First-principles data

Li2TaNbO6 in R3, R3 site ordering, fraction of unlike pairs = 54% by RPBE (remark: doubtful: it includes the strain energy of another functional's geometry) => E_rel (reference: R3 ordering, 100% unlike pairs) 64.68 meV atom⁻¹
Hf2GeSiO8 in I-4 by DFT (PBEsol) => V/N 10 Å3/atom
InAl3N4 in P3m1, -0.5% biaxial strain in the (0001) plane by MACE-MPA-0 (machine-learned potential) => V/N 12 Å3/atom
chalcopyrite MgSiN2 by DFT (PBEsol) => V/N 11 Å3/atom
Co3Pd in R-3m, biaxial ε_∥ = -1%, (0001) plane by DFT (PBEsol) => V/N 11 Å3/atom
HfTiO4 in I-4m2, +1% biaxial strain in the (001) plane by PBE+U => calculated band gap 2.5 eV; vs experiment: HfTiO4 (orthorhombic, Pbcn): optical gap = 3.42 eV (film, as deposited, indirect allowed transition, XPS Hf:Ti 0.48:0.52, optical absorption)
Li in Im-3m by SevenNet-0 (machine-learned potential) => G_VRH 5.07 GPa, modulus of elasticity (Hill average) 13.88 GPa, elastic modulus C11 20.18 GPa, elastic modulus C12 16.42 GPa, elastic modulus C44 9.58 GPa, ν_H 0.369; vs experiment: shear modulus = 4.2 GPa (β (bcc, A2)), Young's modulus = 12 GPa, C11 = 13.5 GPa (bcc, 298 K), C12 = 11.44 GPa (bcc, single crystal, 298 K), C44 = 8.8 GPa (298 K, EBSD-coupled nanoindentation), Poisson's ratio = 0.36 (bcc)
Nb6Cr4Fe7C5 in C2/m by DFT (PBE) => unit cell dimension a 11.27 angstrom, unit-cell parameter b 7.887 angstrom, unit-cell parameter c 6.679 angstrom, conventional unit cell angle β 121.2 °
Ba3SrO2I4 in Cm, -1.2% [010] uniaxial strain by DFT (PBE) => maximum first-shell bond length around oxygen 2.555 angstrom, mean lateral strain ε_lat 0.455 %
Hf3Zr3Al6C10 in P-3m1, -2% [0001] uniaxial strain by DFT (PBEsol) => V/N 12 Å3/atom
4H-SiC, +1.6% [1-100] uniaxial strain by MACE-MPA-0 (machine-learned potential) => lowest optical phonon frequency at Γ (imaginary shown as negative) 185.9 cm⁻¹
SnSSe, 2D sheet, uniaxially strained by +1.2% along a shortest lattice vector by optB88-vdW => calculated band gap 0.8 eV
B3 ZnO by PBEsol+D3(BJ) => G_VRH 37.37 GPa, modulus of elasticity (Hill average) 103.6 GPa, elastic modulus C11 175.1 GPa, elastic modulus C12 139.7 GPa, elastic modulus C44 61.28 GPa; vs experiment: ZnO (hexagonal, P63mc): shear modulus = 45 GPa (polycrystal, 293 K); ZnO (wurtzite, P63mc): Young's modulus = 124 GPa
Pt4SiGe3 in R3 by MACE-MPA-0 (machine-learned potential) => lowest optical phonon frequency at Γ (imaginary shown as negative) 37.32 cm⁻¹
cubic ZnTe by PET-MAD-S 1.6 (machine-learned potential) => G_VRH 23.99 GPa, modulus of elasticity (Hill average) 61.54 GPa, elastic modulus C11 67.84 GPa, elastic modulus C12 36.79 GPa, elastic modulus C44 32.13 GPa, ν_H 0.282; vs experiment: shear modulus = 23.5 GPa, Young's modulus = 60 GPa (polycrystal, 298 K), C11 = 71.1 GPa (B3, single crystal, 295 K), C12 = 40.9 GPa (cubic), C44 = 31.2 GPa (300 K), Poisson's ratio = 0.31
LiAlF4 in P-43m by GW (G0W0@PBE) => calculated minimum vertical band gap 11.94 eV
Pt4S3Se5 in P3m1, biaxial ε_∥ = -2.4%, (0001) plane by rev-vdW-DF2 => calculated band gap 0.0 eV
Ti2N2ClBr, 2D sheet by HSE06 hybrid DFT => calculated minimum vertical band gap 2.572 eV
Al3As2Sb in P3m1, -1.5% [0001] uniaxial strain by PBE+D3 => calculated band gap 0.8 eV
NbMo in Pm-3m by MACE-MPA-0 (machine-learned potential) => V/N 17 Å3/atom
TaNbN2 in P321, +1.5% uniaxial strain along [1-100] by DFT-LDA => mean density of states in a window of roughly ±0.4 eV centred on E_F 0.127 states/eV per atom
SiGe7 in Amm2, -1% [010] uniaxial strain by DFT (PBE) => unit cell dimension a 4.057 angstrom, unit-cell parameter b 8.028 angstrom, unit-cell parameter c 11.47 angstrom, calculated density 4.769 g/cm³, mean distance to the closest neighbouring atom 2.458 angstrom, shortest Ge nearest-neighbour distance 2.439 angstrom
FeNi3Si2 in P-3m1 by LAK => mean density of states in a window of roughly ±0.2 eV centred on E_F 0.619 states/eV per atom, spin polarization ratio near the Fermi energy -43.78 %, largest single-site spin moment (m_max) 2.443 μ_B
WMo3S3Se5 in P3m1, biaxial ε_∥ = -1.5%, (0001) plane by GFN1-xTB (tight binding) (remark: doubtful: it relaxed to a cell whose proportions differ from the given one's by over 8%) => harmonic mean of the directional hole effective masses 1.189 mₑ, strain-induced change in total energy 4.813 meV atom⁻¹, mean biaxial stress (tension positive) -2.792 GPa